Simulation summary

According to G0W0@r2SCAN, PdLi₂O₂ (space group Immm, No. 71) has a minimum direct gap from r²SCAN-based G₀W₀ of 3.93 eV and a difference between the direct and fundamental band gaps (G0W0 from r2SCAN) of 0.46 eV. As measured, CaF2 (Fm-3m) has a smallest direct gap of 12.1 eV (far-UV reflectance). At the G0W0@r2SCAN level, cotunnite-type calcium fluoride (start: r²SCAN) shows a minimum direct gap from r²SCAN-based G₀W₀ of 12.19 eV and a difference between the direct and fundamental band gaps (G0W0 from r2SCAN) of 0.00 eV.